How well do first-principles methods describe ScZn2 (P63/mmc)?

Lattice constant a. Calculations give 5.218 Å with r2SCAN meta-GGA. In the lab it is 5.251 Å (single crystal, single-crystal diffraction).

Lattice constant c. Calculations give 8.408 Å with r2SCAN meta-GGA. Experiment gives 8.477 Å (single crystal, single-crystal diffraction).